Calculated properties

ordered Hf0.5Ti0.5O2 (Cmmm, orthorhombic) was studied in SevenNet-0 (machine-learned potential), where its V/N equals 11.7 Å^3/atom.
cobalt monoarsenide (CoAs) (Cmc21, orthorhombic) was studied in PET-OMat-S (machine-learned potential), where its heat of formation equals -0.26 eV/atom. In the lab, CoAs (CoP type, Pnma) shows a formation enthalpy of -13.6 kcal/mol (298 K).
Within DFT-r2SCAN, AgCuAu2Sn2 (Cmcm, orthorhombic) (-1.2% biaxial strain in the (001) plane) is found to have a computed band gap Eg of 0.00 eV.
Within DFT (LDA), ordered Ge1.5Si1.5N4 (Imm2, orthorhombic) (+1.5% biaxial strain in the (001) plane) is found to have a hole effective mass (harmonic mean over directions) of 0.747 m_e, a strain energy of 6.205 meV per atom and a direction-averaged in-plane stress σip (positive for tension) of 7.254 GPa.
CrAlB3 (Cm, monoclinic) (-3% biaxial strain in the (001) plane, other dimensions held) was studied in DFT-PBEsol (remark: doubtful), where its DOS near EF (about ±0.2 eV) equals 0.168 states/eV per atom and its strain energy equals 31.31 meV per atom.
Within DFT-HSE06, vanadium(IV) oxide (VO2) (Fm-3m, cubic) is found to have a net magnetic moment μ of 0.33 μ_B/atom.
Hf2GeSiO8 (Cmm2) was studied in mBJ, where its computed direct band gap equals 4.719 eV.
Within LDA (VWN), NaWO2 (R-3m, rhombohedral) is found to have a DOS near EF (about ±0.2 eV) of 0.219 states/eV per atom and an average Fermi velocity of 7.249 10⁵ m/s.
TiNi5 (F-43m) was studied in MACE-MPA-0 (machine-learned potential), where its K0 equals 193 GPa.
Within PBEsol+U, GdOs2Si2 (I4/mmm, tetragonal) is found to have a net magnetic moment μ of 1.44 μ_B/atom.
Within DFT-r2SCAN, ordered Sn0.25Si0.75 (P3m1, trigonal) (+3% shear strain between [11-20] and [0001]) is found to have a mean nearest-neighbour (NN) spacing of 2.432 angstrom, a minimum first-shell distance around Sn of 2.513 angstrom and a distance from tin to the furthest atom in its first coordination sphere of 2.712 angstrom.
Within DFT-PBEsol, CrTiSiN (R3m, rhombohedral) (-2% biaxial strain in the (0001) plane) is found to have a DOS near EF (about ±0.2 eV) of 0.981 states/eV per atom, an average Fermi velocity of 2.255 10⁵ m/s, an electron spin polarization in an energy window around EF of -8.98 %, a max. atomic spin moment ms of 0.296 Bohr magnetons, a strain energy of 9.027 meV per atom and a direction-averaged in-plane stress σip (positive for tension) of -5.816 GPa.
NaCl-type rubidium hydride (-0.75% biaxial strain in the (001) plane) was studied in DFT-PBE, where its V/N equals 27.4 Å^3/atom. In experiments on unstrained RbH (Fm-3m), the volume is 27.50 Å³/atom (diffraction).
Within SevenNet-0 (machine-learned potential), Ni3CdN (Pm-3m, cubic) is found to have a V/N of 11.4 Å^3/atom. In the lab, it shows a volume of 11.40 Å³/atom (diffraction).
Within PET-OMat-S (machine-learned potential), AuMnC2O6 (R-3) is found to have a V/N of 11.5 Å^3/atom.
Within PBE0, SnSi2Ge3 (I-4m2, tetragonal) (-1.5% biaxial strain in the (001) plane) is found to have a computed band gap Eg of 1.43 eV.
CrSe (F-43m) was studied in PET-OMat-S (machine-learned potential), where its heat of formation equals -0.17 eV/atom.
Within revPBE, AlB2N3 (P63mc) (+1% biaxial strain in the (0001) plane) is found to have a computed band gap Eg of 3.99 eV.
Within DFT-PBE, CuHgSBr (Pmma, orthorhombic) (remark: doubtful) is found to have a hole effective mass (harmonic mean over directions) of 1.040 m_e.
Within DFT (LDA), ReSSe (P-3m1) is found to have a V/N of 17.5 Å^3/atom.
Within DFT-HSE06, Mg5ZnS5Se (P2, monoclinic) is found to have a computed band gap Eg of 4.11 eV.
Within SevenNet-l3i5 (machine-learned potential), fcc cobalt metal is found to have a Voigt–Reuss–Hill shear modulus of 63.01 GPa, an aggregate Young's modulus Y (VRH) of 156.1 GPa, an elastic modulus C11 of 131.8 GPa, an elastic modulus C12 of 83.21 GPa, an elastic modulus C44 of 116.8 GPa and a Poisson's ratio (Voigt–Reuss–Hill average) of 0.238. As measured, Co (Fm-3m) has a Young's modulus of 199.7 GPa (β (fcc), 298 K), a C11 of 225 GPa (298 K), a C12 of 160 GPa (298 K), a C44 of 92 GPa (298 K) and a Poisson's ratio of 0.337 (β (fcc), 298 K). As measured, Co (P63/mmc) has a shear modulus of 76.5 GPa.
anti-Ruddlesden-Popper Ca4Sb2O (-3% biaxial strain in the (001) plane) was studied in DFT-PBEsol (remark: without LO-TO splitting), where its top zone-centre optical mode equals 417 cm-1.
Within PET-OMat-S (machine-learned potential), Y2SiWO8 (I-4, tetragonal) is found to have a V/N of 11.9 Å^3/atom.